Calculated properties

r2SCAN gives CsCu3NiF12 (R-3m) a formation energy of -2.00 eV/atom. r2SCAN gives RbAg3S2 (C2/m, monoclinic) a formation energy of -0.49 eV/atom. r2SCAN predicts that CsTlSn (P-43m) has a formation energy of 0.00 eV/atom. r²SCAN+rVV10 gives LiTlCl2 (P63mc) a formation energy of -1.59 eV/atom. r²SCAN+U gives lepidocrocite (iron oxyhydroxide) (Cmcm, orthorhombic) a formation energy of -1.43 eV/atom. In experiments on FeO2H (Cmcm), the formation enthalpy is -549.6 kJ/mol (powder, 298.15 K, acid-solution calorimetry). PBE predicts that lithium metaborate (Pna2_1, orthorhombic) has a formation energy of -2.38 eV/atom. When LiBO2 (P21/c) is measured, the formation enthalpy is -1022 kJ/mol (at 298 K). r2SCAN predicts that Ho4OsZn3 (Im-3m) has a formation energy of -0.38 eV/atom. r2SCAN gives AlF3 (P6322) a formation energy of -3.82 eV/atom. In experiments on AlF3 (R-3c), the formation enthalpy is -1504 kJ/mol, or -3.897 eV/atom (298 K).